First-principles data

DFT (r2SCAN) predicts that Rb3GaF6 (Fm-3m) has an electronic permittivity of 2.04, a lowest optical vibration at Γ of -73 cm⁻¹ and a highest vibration at Γ, with the longitudinal shift of 552 cm⁻¹.
r2SCAN+rVV10 gives RbPbBr3 (P4/mbm) a volume of 38.2 Å³/atom.
DFT (PBEsol) gives LiTiO2 (I4_1/amd) a volume of 8.5 Å³/atom.
hybrid DFT (HSE06) predicts that SnGeO3 (R-3) has a volume of 16.2 Å³/atom.
DFT (r2SCAN) gives Au2GeS3 (Cmc21) a static dielectric constant of 8.1.
hybrid DFT (HSE06) predicts that Lu2O2S (P-3m1) has a theoretical least direct gap of 4.29 eV. When Lu2O2S (P-3m1) is measured, the optical gap is 4.48 eV (at an unstated temperature, by diffuse reflectance, on a powder).
DFT (r2SCAN) gives Li3(N3)Br2 (C2) a formation energy of -0.94 eV/atom.
DFT (r2SCAN) gives SrLaNi4P4 (P4/mmm) a formation energy of -0.96 eV/atom.
a learned potential, harmonic, on a structure that the potential relaxed and DFT didn't predicts that Cs6Cu7Cd8Bi31 (R3) (element: Cs) has a lowest optical phonon at Γ (negative if imaginary) by a learned potential of 10 cm⁻¹, a highest phonon at Γ without the LO shift by a learned potential of 182 cm⁻¹, a lowest phonon among the waves that double the cell (negative if imaginary) by a learned potential of 8 cm⁻¹, a most imaginary phonon (negative, or 0 if there is none) by a learned potential of 0 cm⁻¹, a top of the phonon spectrum by a learned potential of 182 cm⁻¹ and a mean phonon frequency by a learned potential of 76 cm⁻¹.
DFT (r2SCAN) predicts that NaPdGa (Pnma) has a density of 5.89 g/cm³, a cohesive energy of 3.10 eV/atom and a states at Fermi level of 0.333 per eV per atom.
DD-r2SCANH with spin-orbit coupling gives Rb2PtSe2 (Immm) an excess of the least direct gap over the band gap by DD-r2SCANH of 0.54 eV.
r2SCAN+rVV10 predicts that K6CoSe4 (P63mc) has a volume of 31.4 Å³/atom.
DFT (PBEsol) predicts that Lu2Si2O7 (C2/m) has a theoretical least direct gap of 4.65 eV. In the lab, Lu2Si2O7 (C2/m) shows an optical gap of 7.15 eV (10 K, exciton peak in synchrotron VUV luminescence excitation).
DFT (r2SCAN) predicts that Zr2GeSb3 (P-4m2) has a resistivity at 300 K of a square wire 8 nm wide in r2SCAN of 50.8 μΩ cm.
DFT (r2SCAN) predicts that Zr3Zn (I4/mmm) has a coherence length without defects in r2SCAN of 1687 nm, a London penetration depth without defects in r2SCAN of 74 nm, a product of λ and the phonons' mean square energy in r2SCAN of 99 meV² and a logarithmic mean energy of the phonons that couple in r2SCAN of 14.0 meV.
DFT (r2SCAN) gives Ca3P2 (Pnma) a net magnetic moment of 0.00 μB/atom.
DFT (r2SCAN) gives TlAsTe2 (P2_1) a formation energy of -0.12 eV/atom.
hybrid DFT (HSE06) predicts that LaMoBO6 (P2_1) has a formation energy of -2.67 eV/atom.
the Bethe-Salpeter equation (on r2SCAN's bands) gives BaSnBr2F2 (P4mm) a binding energy of the lowest singlet exciton by the Bethe-Salpeter equation of 0.346 eV, a height of the first bright exciton above the lowest singlet of 0.000 meV, a total oscillator strength of the first bright exciton of 0.48 per nm³, a best-polarised oscillator strength of the first bright exciton of 1.4 per nm³ and a height of the lowest singlet exciton above the lowest triplet of 344.7 meV.
r2SCAN, for one domain at 0 K predicts that Li2CaSnS4 (I-42m) has a size of the longitudinal piezoelectric coefficient d along c of 0.0 pC/N.
r2SCAN, from the Fermi surface predicts that YPt2 (Cmcm) has a mean plasma frequency of 4.98 eV.
DFT (r2SCAN) gives LiMg2HgIn2 (Pmma) a formation energy of -0.20 eV/atom.
r2SCAN, for the best-conducting or the mean polarisation predicts that CaGeSb2 (P4/mmm) has an energy of the lowest plasmon for the best-conducting or the mean polarisation of 14.88 eV.
DFT (r2SCAN) gives Ag2Hg7P8Br6 (C2/m) a volume of 24.8 Å³/atom. As measured, it has a volume of 24.31 Å³/atom (173 K, diffraction).
PBEsol, for the best-conducting or the mean polarisation predicts that Li17Nb3Rh2Te8 (P4/nmm) (wavelength: 633, thickness: 10) (remark: above a zero of ε1 at 0.57 eV that is too damped to count) has an energy of the lowest plasmon for the best-conducting or the mean polarisation of 12.81 eV.
r2SCAN+rVV10, averaged at 300 K predicts that Zr2Ir2SbAs (P-4m2) has a mean hole mass of 0.56 mₑ.
DFT (r2SCAN) predicts that Na4Al3Si3O12Cl (P6_3) has a least principal strain coefficient in a field along the polar axis of -1.8 pC/N, a largest coupling of a shear thickness vibration of 2.1 %, a largest transverse coefficient e31,f of a clamped film of 0.26 C/m² and a largest harvesting figure e31,f²/ε of 1.8 GPa.
r2SCAN+rVV10 predicts that α-CsCl (Pm-3m) has a formation energy of -2.34 eV/atom. When it is measured, the formation enthalpy is -443.04 kJ/mol (298 K).
r2SCAN+rVV10 gives Tl4SnS3 (I4cm) a formation energy of -0.41 eV/atom.
DFT (r2SCAN) predicts that ThCr2Si2-type BaZn2P2 has a static dielectric constant of 29.8.
r2SCAN+rVV10 gives In6Te2Se7 (Cm) a net magnetic moment of 0.00 μB/atom.
the learned potential PET-MAD, at its own relaxed structure and not DFT's predicts that Mo6NH2 (P-31m) has a volume in a learned potential, at its own relaxed structure of 11.67 Å³ per atom, a formation energy in a learned potential, at its own relaxed structures of -0.033 eV per atom and an energy above rivals in a learned potential, at its own relaxed structures of 111 meV per atom.